DFT results

At the DFT (r2SCAN) level, pyrite-type PtSb2 (Pa-3) shows a formation energy of -0.53 eV/atom. Measurements on PtSb2 (Pa-3) find a formation enthalpy of -159.6 kJ/mol (powder, high-temperature direct synthesis calorimetry).
According to RPBE, Hg<sub>7</sub>InS<sub>6</sub>Cl<sub>5</sub> (P-1) (remark: it relaxed far from the starting structure) has a formation energy of -0.38 eV/atom.
According to hybrid DFT (HSE06), monoclinic KClO3 (P21/m) has a lattice constant a of 4.691 Å, a lattice constant b of 5.671 Å, a lattice constant c of 7.255 Å and a cell angle β of 109.69 degrees. Experiment gives it a = 4.657, b = 5.591, c = 7.099 Å (single crystal, single-crystal X-ray diffraction, on the paper's own axes).
According to RPBE, θ-Fe<sub>4</sub>Al<sub>13</sub> (C2/m) has a longitudinal speed of sound of 7.50 km/s, a transverse speed of sound of 4.38 km/s and a Debye temperature of 589 K.
According to rev-vdW-DF2, rock-salt CaSe (Fm-3m) has a bulk modulus of 51 GPa. Measurements on CaSe (Fm-3m) find a bulk modulus of 52 GPa (298 K, isothermal).
According to revTPSS, rock-salt CaO (Fm-3m) has a longitudinal speed of sound of 8.01 km/s, a transverse speed of sound of 4.84 km/s and a Debye temperature of 663 K. When CaO (Fm-3m) is measured, the longitudinal speed of sound is 8.12 km/s (rock salt, polycrystal), the transverse speed of sound is 4.932 km/s (rock salt, 298 K, Hill average of single-crystal constants, ultrasonic pulse) and the Debye temperature is 654 K (lime, polycrystal, 298 K, from elastic constants, 98% dense).
According to PBE0, tremolite Ca<sub>2</sub>Mg<sub>5</sub>Si<sub>8</sub>O<sub>22</sub>(OH)<sub>2</sub> has an electronic permittivity of 2.56.
According to revPBE, LiI (Fm-3m) has an elastic constant C33 of 26.4 GPa, an elastic constant C44 of 13.2 GPa and an elastic constant C66 of 13.2 GPa. In the lab, LiI (Fm-3m) shows a C44 of 13.5 GPa (rock salt, single crystal).
According to revPBE+D3, Na3VB6O13 (P212121) has a formation energy of -2.30 eV/atom.
According to RPBE, BaYb<sub>2</sub>CuO<sub>5</sub> (Pnma) has a volume of 14.3 Å³/atom. Measurements on it find a volume of 13.28 Å³/atom (diffraction).
According to an optimally tuned hybrid with spin-orbit coupling, NaAsS<sub>2</sub> (P2<sub>1</sub>/c) (on the r2SCAN structure) has a theoretical least direct gap of 2.62 eV. In experiments on it, the band gap is 2.23 eV.
At the RPBE level, Ni<sub>3</sub>Sn<sub>4</sub> (C2/m) shows a volume of 18.9 Å³/atom. Measurements on it find a volume of 17.86 Å³/atom (diffraction).
At the DFT (r2SCAN) level, gallium arsenide shows an isotropic shear modulus of 47.8 GPa, an isotropic Poisson's ratio of 0.228, an elastic constant C12 of 49.4 GPa, an elastic constant C13 of 49.4 GPa, an elastic constant C44 of 60.5 GPa and an elastic constant C66 of 60.5 GPa. When it is measured, the shear modulus is 46.6 GPa, the Poisson's ratio is 0.244 (isotropic average of measured elastic constants), the C12 is 53.8 GPa (cubic, single crystal) and the C44 is 59.4 GPa (at room temperature, on a single crystal).
According to hybrid DFT (HSE06), hexagonal lithium iodate has a volume of 13.6 Å³/atom. Measurements on it find a volume of 13.44 Å³/atom (diffraction).
At the vdW-DF3-opt2 level, RbBiGeS<sub>4</sub> (P2<sub>1</sub>/c) shows a formation energy of -0.69 eV/atom.
At the vdW-DF2 level, K<sub>3</sub>NaSn<sub>3</sub>Se<sub>8</sub> (P4/nbm) shows a volume of 33.6 Å³/atom.
At the r²SCAN+D3 level, CaI2 (P-3m1) shows a volume of 40.5 Å³/atom.
According to hybrid DFT (HSE06), sodium lutetium sulfide (R-3m) (on the r2SCAN structure) has a theoretical least direct gap of 4.34 eV.
According to AM05, Li<sub>3</sub>NiCoMnO<sub>6</sub> (C2) has a lattice constant a of 4.921 Å, a lattice constant b of 8.557 Å, a lattice constant c of 4.991 Å and a cell angle β of 109.30 degrees.
According to PET-OMAD, Reuss's bound at 300 K, on a structure that the potential relaxed and DFT didn't, cubic strontium fluoride has a bulk modulus of 64 GPa. Measurements on it find a bulk modulus of 69.1 GPa (isothermal, piston-cylinder compression).
According to DFT (LDA), portlandite (calcium hydroxide) (remark: without LO-TO splitting) has a highest zone-center phonon frequency of 3626 cm-1. In experiments on it, the highest zone-centre phonon is 3620 cm⁻¹ (Raman spectroscopy).
At the CAM-B3LYP level, Nd4InSbS9 (P43212) (on the r2SCAN structure) (remark: 4f levels left out) shows a theoretical least direct gap of 5.90 eV.
According to r²SCAN+D4, manganese germanium diphosphide chalcopyrite has a lattice constant a of 5.556 Å and a lattice constant c of 10.532 Å.
At the DFT (r2SCAN) level, copper iron selenide (P-42m) shows a cohesive energy of 3.80 eV per atom.